At the r2SCAN+rVV10 level, CdCl2-type cobalt dichloride (uniaxial [112̄0] strain of +1.6%) shows a calculated electronic band gap of 1.56 eV. When unstrained CoCl2 (R-3m) is measured, the optical gap is 3.35 eV (single crystal, charge-transfer absorption edge).

At the GGA-PBE level, cubic Na₃SbO₃ in #217 (at p = 6 GPa) shows a calculated electronic band gap of 3.06 eV.

According to r²SCAN, Mg4TiSnO8 in F-43m (+4.5% shear strain between [110] and [001]) has a calculated electronic band gap of 3.54 eV.

At the vdW-DF-C09 level, monoclinic TiSi₃O₈ in #12 shows a calculated electronic band gap of 1.66 eV.

According to GGA-PBEsol, tetragonal YSc₄GaN₆ in #99 has a calculated electronic band gap of 0.00 eV.

According to HSE06@PBE, PbCdO2 in C2/m has a calculated electronic band gap of 2.08 eV.

According to r2SCAN+rVV10, tetragonal ordered In₀.₈Ga₀.₂P in #119 has a calculated electronic band gap of 0.94 eV. In experiments on In0.8Ga0.2P (alloy, F-43m), the band gap is 1.54 eV (single crystal, 300 K, direct, absorption).

According to r²SCAN, orthorhombic ordered Hf₀.₅Zr₀.₅GeO₄ in #47 (under biaxial strain of +2% in the (001) plane) has a calculated electronic band gap of 1.13 eV.

At the HSE06@PBE level, 2H-WSe2 in P63/mmc (+1.2% biaxial strain in the (0001) plane) shows a calculated electronic band gap of 1.25 eV. Experimentally, unstrained WSe2 (2H, P63/mmc) has a band gap of 1.2 eV.

According to HSE, trigonal ordered In₀.₅Ga₀.₅Sb in #156 (uniaxial [112̄0] strain of -1%) (remark: doubtful: the step to a band edge, which was taken from another method's bands, may not hold here) has a calculated electronic band gap of 0.00 eV. When unstrained In0.5Ga0.5Sb (alloy, F-43m) is measured, the band gap is 0.34 eV.

According to PBE+D3(BJ), hexagonal TaMoN₂Cl₂ in #187 has a calculated electronic band gap of 0.00 eV.

According to r2SCAN0, orthorhombic LiCr₃O₈ in #58 (uniaxial [001] strain of +1%) (remark: not the ground state) has a calculated electronic band gap of 4.00 eV.

At the HSE06@PBE level, trigonal ordered Mg₀.₅Cd₀.₅S in #156 shows a calculated electronic band gap of 3.07 eV.

At the GGA-PBE level, monoclinic ordered InP₀.₆Sb₀.₄ in #8 (under biaxial strain of +3.6% in the (001) plane) (remark: doubtful: the gap is so narrow that the bands may be crossed or inverted) shows a calculated electronic band gap of 0.02 eV.

At the DFT-LDA level, wurtzite cuprous iodide (uniaxial [0001] strain of +0.8%) shows a calculated electronic band gap of 1.66 eV. When unstrained CuI (F-43m) is measured, the band gap is 2.95 eV.

At the GW (G0W0@PBE) level, trigonal Ba₂SrO₃ in #164 (at p = 3 GPa) shows a calculated electronic band gap of 3.69 eV.